YAuPb in F-43m
functional: PBEsol
lattice constant a: 6.738 Å
experimental value: a = 6.729 Å (quoted from the structure study of Marazza et al.)

Mg-doped wurtzite Al0.75Sc0.25N with 12.5% cation substitution and compensating N vacancies on 4.17% of N sites, zero pressure, one Al30Sc12Mg6N46 SQS
functional: LDA
remark: not checked against measurements
lattice constant a: 3.255 Å
lattice constant c: 4.928 Å

wurtzite GaN with Sc on 50% of the cation sites, (0001) film at 0% biaxial strain, one quasi-random Ga24Sc24N48 cell
functional: LDA
remark: not checked against measurements
lattice constant a: 3.358 Å
lattice constant c: 5.006 Å

rock-salt GaN co-doped with 12.5 at.% Zn and 12.5 at.% Hf (cation basis), zero pressure, one Ga36Zn6Hf6N48 SQS
functional: r2SCAN
remark: not checked against measurements
lattice constant a: 4.291 Å

GaN in the flat-layer P6_3/mmc-type hexagonal structure (planarity imposed), 8.33% of cation sites occupied by Gd, in-plane lattice fixed to that of wurtzite (0001) at +3% biaxial strain, one Ga44Gd4N48 special quasirandom structure
functional: r2SCAN
remark: not checked against measurements
lattice constant a: 3.340 Å
lattice constant c: 4.857 Å

costibite (CoSSb), c > b > a
functional: r2SCAN
lattice constant a: 3.623 Å
lattice constant b: 4.845 Å
lattice constant c: 5.817 Å
experimental value: a = 3.608, b = 4.873, c = 5.852 Å (diffraction, on the paper's own axes)

layered hexagonal (held flat) GaN with Zr on 6.25% of the cation sites and compensating vacancies on 2.08% of the cation sites, stress-free, one quasi-random Ga44Zr3N48 cell
functional: r2SCAN
remark: not checked against measurements
lattice constant a: 3.324 Å
lattice constant c: 4.784 Å

AlN in the flat-layer P6_3/mmc-type hexagonal structure (planarity imposed), 25% of cation sites occupied by Cr, zero pressure, one Al36Cr12N48 SQS
functional: r2SCAN+rVV10
remark: not checked against measurements; an electronic state is unsure
lattice constant a: 3.339 Å
lattice constant c: 4.121 Å

TiO2:F (rutile, 4 F_O + 1 V_Ti in 16 f.u.), most stable of the configurations tested, unstressed P1 structure, axes as in ideal rutile with a ≤ b
functional: PBEsol
remark: not checked against measurements
lattice constant a: 4.610 Å
lattice constant b: 4.610 Å
lattice constant c: 2.937 Å
volume per formula unit: 31.20 Å³
largest deviation of a cell angle from 90°: 0.3 degrees

rock-salt Al0.75Sc0.25N co-doped with 2.08 at.% Zn and 2.08 at.% Si (cation basis), zero pressure, one Al34Sc12SiZnN48 SQS
functional: PBEsol
remark: not checked against measurements
lattice constant a: 4.173 Å

TaN in P-62m
functional: r2SCAN
lattice constant a: 5.209 Å
lattice constant c: 2.912 Å
experimental value: a = 5.191, c = 2.906 Å (ε, hexagonal)

wurtzite AlN alloyed with Zn and Hf at 8.33% and 8.33% of the cation sites, respectively, (0001) film, +2% biaxial strain, one Al40Zn4Hf4N48 SQS
functional: LDA
remark: not checked against measurements
lattice constant a: 3.206 Å
lattice constant c: 4.887 Å